| compound | symmetry | system | functional | remark | result | measured |
|---|---|---|---|---|---|---|
| double perovskite Ba2LiOsO6 | - | neutral barium-site vacancy, supercell size: 40 atoms | AM05 | - | density of states within about 0.4 eV of the Fermi level 0.417 states/eV per atom | - |
| BaCa2Zn11 | Immm | - | PBEsol | - | longitudinal speed of sound in a polycrystal 4.024 km/s; transverse speed of sound in a polycrystal 2.175 km/s; elastic Debye temperature 273.7 K | - |
| BiSeI | Pnma | - | r²SCAN | - | lattice constant a 8.959 Å; lattice constant b 4.258 Å; lattice constant c 11.03 Å; density 6.550 g/cm³; mean distance to the nearest neighbour 2.889 Å; mean distance from I to its 2 nearest neighbours 3.232 Å | a = 8.697, b = 4.221, c = 10.574 Å (293 K, diffraction, on the paper's own axes), density = 7.16 g/cm³ (298 K, X-ray) |
| BaSn2Ge2 | I4/mmm | neutral barium-site vacancy, supercell size: 25 atoms | PBEsol | - | density of states within about 0.4 eV of the Fermi level 0.423 states/eV per atom | - |
| pyrochlore Sc2Mn2O7 | - | bismuth-for-manganese substitution, site fraction 1/8 | PBEsol | - | net spin moment of the cell 20 μB; largest spin moment on one atom 2.597 μB | - |
| RuPdP | F-43m | cobalt-for-palladium substitution, site fraction 1/8 | PBEsol | - | substitution energy 0.04 eV | - |
| Cs3H2F | P-3m1 | neutral cesium-site vacancy (next to 6 H), supercell size: 24 atoms | PBEsol | - | net spin moment of the cell 1 μB; largest spin moment on one atom 0.139 μB | - |
| Cu2MnGeS4 | I-42m | cadmium-for-copper substitution, site fraction 1/8 | MACE-MPA-0+D3(BJ) (machine-learned potential) | - | substitution energy 0.03 eV | - |
| MgCdZn2Te4 | I-4 | - | r²SCAN+rVV10 | - | calculated widest gap near the Fermi level 1.845 eV; calculated gap between filled and empty levels 1.845 eV | - |
| ZnS | P3m1 | arsenic-for-zinc substitution (site 1 of 8), site fraction 1/24 | PET-OMat-S (machine-learned potential) | - | substitution energy 3.40 eV | - |
| ordered In0.75Al0.25P0.875Sb0.125 | R3m | ruthenium-for-indium substitution (site 2 of 6), site fraction 1/18 | r²SCAN | doubtful: the moment doesn't fit the electron count, so bands are partly filled on this k-mesh | net spin moment of the cell 1.25 μB; largest spin moment on one atom 0.571 μB | - |
| Pd2AuSn4 | C2/m | - | PET-OMat-S (machine-learned potential) | - | shear modulus (Hill average) 16.37 GPa; Young's modulus (Hill average) 45.70 GPa; Poisson's ratio (Hill average) 0.396; longitudinal speed of sound in a polycrystal 3.207 km/s; transverse speed of sound in a polycrystal 1.333 km/s; elastic Debye temperature 158.4 K | - |
| ordered Hg0.4Zn0.6S | Imm2 | - | PBEsol | without LO-TO splitting | highest zone-center phonon frequency 325 cm⁻¹ | - |
| Ti3SnC(1 0 0) | P4/mbm | 5.9 Å thick film | PBEsol | - | density of states within about 0.2 eV of the Fermi level 1.293 states/eV per atom | - |
| ordered Ba0.375Sr0.625TiO3 | P4/mmm | neutral titanium-on-strontium antisite (site 2 of 4), supercell size: 40 atoms | B3LYP | doubtful: the cell's symmetry or starting geometry may have kept it from a lower structure | calculated widest gap near the Fermi level 1.940 eV; calculated gap between filled and empty levels 1.453 eV | - |
| IrCo5Ni | I4mm | - | r²SCAN | - | lattice constant a 2.566 Å; lattice constant c 24.25 Å | - |
| GaNbO4 | I41md | - | r²SCAN | - | volume 10.9 Å³ per atom | GaNbO4 (C2): volume = 12.59 Å³/atom (diffraction) |
| TaIrRh | P63/mmc | (10-10) surface, 3.8 Å film | PBEsol+DMFT | - | largest lasting moment of a d shell in the paramagnet 0.041 μB; largest instantaneous moment of a d shell 1.250 μB; mass enhancement of the quasiparticles 1.028 | - |
| Hf3Ir2Au3 | P-62m | neutral hafnium-on-iridium antisite, supercell size: 24 atoms | vdW-DF2 | doubtful | density of states within about 0.4 eV of the Fermi level 0.612 states/eV per atom | - |
| hexagonal Co3N | - | - | BEEF-vdW | - | density of states within about 0.4 eV of the Fermi level 1.232 states/eV per atom; spin polarisation near the Fermi level -49.50 %; largest spin moment on one atom 0.924 μB | - |
| ordered Cs0.5Rb0.5Au(1 1 0) | Amm2 | 12.1 Å thick film | r²SCAN | - | mean distance to the nearest neighbour 3.209 Å; distance between the film's outermost nuclei 10.89 Å; shortest distance between two atoms 2.905 Å | - |
| Fr2BiF6(10-10) | P-3m1 | 11.4 Å thick film | r²SCAN | - | work function 5.07 eV | - |
| SrMg9Y2 | R-3m | - | v2-sregTM | - | density of states within about 0.4 eV of the Fermi level 0.827 states/eV per atom | - |
| A15 Nb3Al | Pm-3n | - | LAK | - | density of states within about 0.4 eV of the Fermi level 1.227 states/eV per atom | - |
| La6Ge3I5 | P-1 | selenium-for-iodine substitution (site 2 of 3), site fraction 1/10 | rev-vdW-DF2 | - | density of states within about 0.4 eV of the Fermi level 0.257 states/eV per atom | - |
| PtPdNi2 | - | (11-20)-oriented film, thickness ≈ 8 Å, Fe substituted for the outermost Pd | r²SCAN | - | density of states within about 0.2 eV of the Fermi level 0.811 states/eV per atom; spin polarisation near the Fermi level -64.25 %; largest spin moment on one atom 3.451 μB | - |
| GeSiC | Cm | neutral Si vacancy (next to 1 C), 36-atom cell | HSE06 | - | density of states within about 0.4 eV of the Fermi level 0.134 states/eV per atom | - |
| Hf2Ni4ZnGa | - | (10-10) film, about 10 Å thick | PBEsol | - | work function 3.92 eV | - |
| Ga4AlAs5 | I-4 | (100) surface, 4.5 Å film | r²SCAN | - | work function 4.76 eV | - |
| Zr3Pt3AlGa2 | Amm2 | - | r²SCAN | - | volume 17.7 Å³ per atom | - |
| CaYIr | F-43m | - | PET-MAD-S 1.6+D3(BJ) (machine-learned potential) | - | longitudinal speed of sound in a polycrystal 3.427 km/s; transverse speed of sound in a polycrystal 1.244 km/s; elastic Debye temperature 142.9 K | - |
| hexagonal HfB2(11-20) | - | 6.3 Å thick film | LDA | - | work function 4.31 eV | HfB2 (P6/mmm): work function = 3.6 eV (298 K) |